Calculated properties

Calculations on PbTiO3 in Amm2 with PBE0 yield a calculated band gap of 3.78 eV. With PBEsol, we obtain for ordered In<sub>0.5</sub>Al<sub>0.5</sub>P in P3m1 a reciprocal of the direction-averaged inverse hole effective mass of 0.298 mₑ. Calculations on GeGa<sub>2</sub>Te<sub>4</sub> in R-3m with r²SCAN+D3(BJ) yield a mean atomic volume of 27.2 Å³ per atom. Calculations on 2H-WTe2 in P63/mmc with optB88-vdW yield a Hill shear modulus of 25.90 GPa, a modulus of elasticity (Hill average) of 63.13 GPa, a stiffness matrix element C11 of 124.3 GPa, a stiffness matrix element C12 of 30.12 GPa and a stiffness matrix element C13 of 10.94 GPa. When WTe2 (Pmn21) is measured, the Young's modulus is 149.1 GPa (monolayer). Calculations on Hf<sub>2</sub>BiKO<sub>6</sub> in I-42m with r2SCAN yield a mean atomic volume of 13.5 Å³ per atom. Calculations on ordered Ga<sub>0.75</sub>Al<sub>0.25</sub>As<sub>0.75</sub>Sb<sub>0.25</sub> in P3m1 (+2.4% biaxial strain in the (10-10) plane) with PET-OMat-S (machine-learned potential) yield an energy difference ΔE with respect to the unstrained lattice of 10.29 meV atom⁻¹ and an average in-plane stress (tensile positive) of 2.614 GPa. With LDA, we obtain for ordered In<sub>0.5</sub>Ga<sub>0.5</sub>S in P-3m1 a reciprocal of the direction-averaged inverse hole effective mass of 0.259 mₑ. Calculations on Sn2CdMgPbS5 in Amm2, orthorhombic with PBE yield a density of 5.203 g/cc, a mean NN distance of 2.663 Å, a lattice parameter a of 5.745 Å, a b of 5.765 Å and a lattice parameter c of 28.59 Å. With PBE, we obtain for B2 CoFe in Pm-3m (remark: without LO-TO splitting) a top zone-centre optical mode of 240 cm^-1. With PET-OMAD-S (machine-learned potential), we obtain for Sn<sub>7</sub>Si<sub>5</sub> in P3m1 (-3% biaxial strain in the (0001) plane, other dimensions held) an energy difference ΔE with respect to the unstrained lattice of 20.30 meV atom⁻¹ and an average in-plane stress (tensile positive) of -4.122 GPa. With rSCAN, we obtain for germanium-I a Hill shear modulus of 54.61 GPa, a modulus of elasticity (Hill average) of 130.7 GPa, a stiffness matrix element C11 of 126.1 GPa, a stiffness matrix element C12 of 44.83 GPa and a stiffness matrix element C44 of 66.56 GPa. As measured, it has a shear modulus of 54.8 GPa, a Young's modulus of 132 GPa, a C11 of 128.9 GPa (cubic, single crystal), a C12 of 47.9 GPa (diamond, single crystal) and a C44 of 67.3 GPa (diamond structure, elastic wave velocity). Calculations on Si<sub>7</sub>Ge<sub>3</sub>Sn<sub>4</sub> in R3m with PET-OMAD-S (machine-learned potential) yield a min. optical phonon freq. at Γ (imag. as negative) of 19.17 cm^-1. Calculations on Mn3GaN in Pm-3m with PBEsol yield a bulk modulus of 262 GPa. Calculations on AlB<sub>2</sub>P<sub>2</sub>As in I-4m2 with PBEsol (remark: without LO-TO splitting) yield a top zone-centre optical mode of 693 cm^-1. With PBE+U, we obtain for AlCr<sub>3</sub>Mg<sub>2</sub>O<sub>8</sub> in C2/m a largest local magnetic moment (spin contribution) of 2.940 μ_B. With PBEsol, we obtain for CuAu-type In<sub>0.5</sub>Ga<sub>0.5</sub>As (+2% uniaxial strain along [110]) (remark: without LO-TO splitting) a top zone-centre optical mode of 235 cm^-1. With HSE06, we obtain for SnTiS<sub>4</sub> in Pc (+1.2% biaxial strain in the (001) plane) (remark: doubtful: the k-points may have missed a band edge, or a crossing of bands) a calculated smallest valence-to-conduction band gap at the same k-point of 1.031 eV. Calculations on Ba2SbVO6 in I4/mmm with PBE+U yield a mean atomic volume of 13.8 Å³ per atom. Calculations on ordered Sn<sub>1.5</sub>Ge<sub>1.5</sub>N<sub>4</sub> in C2 (+1% uniaxial strain along [100], other dimensions held) with HSE06@PBE yield a calculated smallest valence-to-conduction band gap at the same k-point of 1.831 eV. Calculations on omeiite (OsAs<sub>2</sub>) with LDA yield a bulk modulus of 192 GPa. Calculations on InAl3As4 in P-43m (+2.25% uniaxial strain along [001], other dimensions held) with PBE (remark: without LO-TO splitting) yield a top zone-centre optical mode of 346 cm^-1. Calculations on ordered Cd<sub>0.5</sub>Zn<sub>0.5</sub>Se<sub>0.5</sub>Te<sub>0.5</sub> in R3m (-2.4% biaxial strain in the (10-10) plane) with HSE06+D3(BJ)-ATM yield a calculated smallest valence-to-conduction band gap at the same k-point of 1.535 eV. With PW91, we obtain for cadmium diarsenide (CdAs<sub>2</sub>) in I4<sub>1</sub>22 (+2% biaxial strain in the (001) plane) a min. optical phonon freq. at Γ (imag. as negative) of 50.90 cm^-1. Calculations on PdPtV<sub>6</sub> in P4/mmm (-1% biaxial strain in the (001) plane) with PBE yield a mean atomic volume of 13.8 Å³ per atom. Calculations on ordered Ga<sub>0.75</sub>Al<sub>0.25</sub>As in P-4m2 (+2% biaxial strain in the (001) plane, other dimensions held) with PBEsol yield an energy difference ΔE with respect to the unstrained lattice of 8.705 meV atom⁻¹ and an average in-plane stress (tensile positive) of 2.948 GPa. With PBEsol, we obtain for RuCo2Ni2Si10 in I4mm (at 8 GPa) a volumetric strain of -3.964 %. Calculations on ordered W<sub>0.5</sub>Mo<sub>0.5</sub>Ge<sub>0.5</sub>Si<sub>1.5</sub> in Pm (+2% biaxial strain in the (001) plane) with PBEsol yield a lattice parameter a of 6.583 Å, a b of 3.289 Å, a lattice parameter c of 7.855 Å, a density of 8.528 g/cc, a mean NN distance of 2.579 Å and a shortest bond length from W to its first coordination sphere of 2.576 Å. With PBE, we obtain for MnNi6Al in P4/mmm a density of states within about 0.2 eV of the Fermi energy of 0.845 states/eV per atom, a spin polarisation near the Fermi level of -28.98 % and a largest local magnetic moment (spin contribution) of 3.220 μ_B. With PBEsol, we obtain for bismuth scandium oxide (BiScO<sub>3</sub>) in Pnma a mean atomic volume of 12.9 Å³ per atom. When BiScO3 (C2) is measured, the volume is 13.73 Å³/atom (diffraction). Calculations on Nb in Im-3m with optB88-vdW yield a bulk modulus of 172 GPa. Measurements on it find a bulk modulus of 169 GPa (298 K, isothermal, ultrasonic). Calculations on Ni<sub>12</sub>FeMn<sub>3</sub> in P4/mmm (+4.5% biaxial strain in the (001) plane, other dimensions held) with LDA yield a mean NN distance of 2.492 Å, a shortest bond length from Mn to its first coordination sphere of 2.496 Å and a longest Mn–X distance (X = first-shell neighbor) of 2.552 Å. Calculations on ZnFeYMg<sub>3</sub> in Cmmm with PBE yield a lattice parameter a of 12.67 Å, a b of 19.46 Å and a lattice parameter c of 3.992 Å.